## magnesium cyanamide (P6$_3$/mmc, no. 194)
DFT-r2SCAN results
magnetic moment: 0.00 Bohr magnetons per atom

## 1T-TaSe2 (P-3m1)
rev-vdW-DF2 results
enthalpy of formation: -0.80 eV per atom

## Nb$_6$TcAu (Pm$\bar{3}$, no. 200)
DFT-r2SCAN results
magnetic moment: 0.00 Bohr magnetons per atom

## KCoF4 (Pnma)
r2SCAN+U results
remark: the crystal is unstable
ΔE for F$_2$ release: 3.48 eV per molecule

## nickel stannate (R$\bar{3}$, no. 148)
r2SCAN+U results
magnetic moment: 0.00 Bohr magnetons per atom

## LiCrO2 (Fd-3m)
DFT-HSE06 results
magnetic moment: 0.00 Bohr magnetons per atom

## Ti$_3$ReCu (I4mm, no. 107)
DFT-r2SCAN results
incompressibility: 158 GPa

## Th$_3$PaO$_8$ (Cmmm, no. 65)
r2SCANh results
magnetic moment: 0.00 Bohr magnetons per atom

## Rb$_2$ZrI$_6$ (P4/mnc, no. 128)
r2SCAN+rVV10 results
calculated minimum direct band gap: 2.14 eV

## Rb2AgVSe4 (Fddd)
DFT-HSE06 results
calculated minimum direct band gap: 2.09 eV

## SrCa$_2$Br$_6$ (P321, no. 150)
DFT-HSE06 results
calculated minimum direct band gap: 5.76 eV

## Ra$_3$BiO$_3$Br$_3$ (R3m, no. 160)
r2SCAN+rVV10 results
enthalpy of formation: -2.37 eV per atom

## CrP2O7 (C2)
r2SCAN+rVV10 results
largest atom-resolved magnetic moment: 1.73 Bohr magnetons
μ$_{0M}$: 0.22 T
magnitude of the spin polarization at the Fermi level: 100 %
energy advantage of parallel spin alignment over the best alternative arrangement: 9.6 meV per magnetic atom

## BaHgPb (P3m1, no. 156)
DFT-r2SCAN results
density: 8.34 g/cm³
cohesive energy (E$_{coh}$): 2.38 eV per atom
electronic DOS g(E$_F$): 0.412 per eV per atom

## La4Fe3O12 (R-3)
DFT-r2SCAN results
density: 6.79 g/cm³
decomposition energy ΔE$_d$ (compound minus competing phases): -11 meV/atom
cohesive energy (E$_{coh}$): 6.07 eV per atom
electronic DOS g(E$_F$): 0.18 per eV per atom

## RbPbSb (P6$_3$mc, no. 186)
r2SCAN+rVV10 results
magnetic moment: 0.00 Bohr magnetons per atom

## Mn$_3$CoGa (P2$_1$3, no. 198)
DFT-r2SCAN results
enthalpy of formation: -0.15 eV per atom

## BaAg$_2$SiS$_4$ (I222, no. 23)
DFT-HSE06 results
calculated band gap: 1.97 eV
observed: BaAg2SiS4 (I-42m): band gap 2.32 eV (powder, diffuse reflectance)

## GdMgAu$_5$ (I$\bar{4}$m2, no. 119)
DFT-r2SCAN results
volume: 19.3 Å3/atom

## RbAuO$_2$ (Cmcm, no. 63)
DFT-PBE results
calculated minimum direct band gap: 1.87 eV

## Cs4Fe3I5O24 (P2/m)
r2SCAN+U results
volume: 14.9 Å3/atom

## CoGeF8 (P21/c)
r2SCAN+U results
remark: the magnetic order is undecided
magnetic moment: 0.30 Bohr magnetons per atom

## Ba5Co5O14 (C2)
r2SCAN+U results
remark: the magnetic order is undecided
largest atom-resolved magnetic moment: 2.89 Bohr magnetons
μ$_{0M}$: 0.32 T
energy advantage of parallel spin alignment over the best alternative arrangement: 0.0 meV per magnetic atom

## BaMg$_2$Bi$_2$ (P$\bar{3}$m1, no. 164)
DFT-PBE results
density: 5.75 g/cm³
decomposition energy ΔE$_d$ (compound minus competing phases): -106 meV/atom
cohesive energy (E$_{coh}$): 2.62 eV per atom
observed: density 5.95 g/cm³ (Al2CaSi2 type, X-ray density)

## Pd3P2S8 (P-3m1)
r2SCAN+rVV10 results
enthalpy of formation: -0.38 eV per atom

## ScCrN$_2$ (C2/c, no. 15)
a test of r2SCAN+rVV10's magnetic order (no splitting calculated) results
HSE06 mean altermagnetic band splitting: 0.000 eV

## ordered PbBr$_{0.5}$Cl$_{1.5}$ (Pmn2$_1$, no. 31)
the Bethe-Salpeter equation (on r2SCAN's bands) results
Bethe-Salpeter binding energy E$_b$ of the first singlet exciton: 0.394 eV
energy of the first bright exciton relative to the lowest singlet exciton: 0.000 meV
total oscillator strength of the first bright excitonic transition: 4.48 per nm³
oscillator strength of the first bright exciton along its strongest polarization direction: 13.4 per nm³
singlet–triplet energy gap ΔE$_{ST}$: 193.2 meV

## NiZr$_2$NbTe$_6$ (P6$_3$22, no. 182)
DFT (LDA) results
enthalpy of formation: -0.65 eV per atom

## Li$_3$OsAl$_2$ (P4/nmm, no. 129)
DFT-r2SCAN results
shear elastic modulus: 32 GPa
tensile modulus: 77 GPa

## calcium (Im$\bar{3}$m, no. 229)
r2SCAN, from the Fermi surface results
average unscreened plasma frequency: 4.79 eV

## ordered Cs$_{0.5}$Li$_{0.5}$F (Ima2, no. 46)
r2SCAN0 results
calculated band gap: 9.79 eV

## Bi$_2$SnSe$_4$ (R$\bar{3}$m, no. 166)
r2SCAN+rVV10 results
enthalpy of formation: -0.44 eV per atom